Calculated properties

formula & space group & case & theory & remark & result & experiment \\
\hline
rhombohedral GaAl3P2As2 & R3m & neutral P-on-Al antisite (next to 3 As and 1 P), 32-atom cell & hybrid DFT (HSE06) & doubtful & calculated widest gap near the Fermi level 0.450 eV & - \\
HgN2 & C2/m & (010) surface, 8.7 Å film & hybrid DFT (HSE06) & - & electron affinity 2.93 eV & - \\
trigonal TiMoS3Te & P3m1 & Mo-site In (next to 6 S), 1 in 6 & r²SCAN+D3(BJ) & - & lattice constant a 3.387 Å; lattice constant c 24.98 Å; mean distance from the doped site to its 6 nearest neighbours 2.656 Å; change in volume per atom 2.589 % & - \\
triclinic InAl3Sb2As2 & P1 & - & r²SCANh & doubtful: it includes the strain energy of another functional's geometry & energy of mixing from InAl3Sb4 and InAl3As4 in the Cm structure 36.60 meV/atom & - \\
(100)-oriented monoclinic PdAuAg surface & C2 & 9.2 Å film & DFT (r2SCAN) & - & work function 4.88 eV & - \\
monoclinic Ba2SrCaTe4 & P2/m & Te-site Sb (next to 3 Ba, 2 Ca and 1 Sr), 1 in 16 & vdW-DF-C09 & - & net spin moment of the cell 0.989 μB; largest spin moment on one atom 0.580 μB & - \\
monoclinic Hf5Zr3S4 & Cm & - & DFT-PBEsol & - & formation energy -1.13 eV/atom & - \\
layered LiMoO2 & R-3m & - & DFT (r2SCAN) & - & lattice constant a 2.768 Å; lattice constant c 16.07 Å; density 6.300 g/cm³; mean distance to the nearest neighbour 2.069 Å; shortest distance between two atoms 2.052 Å & a = 2.866, c = 15.474 Å (neutron powder diffraction) \\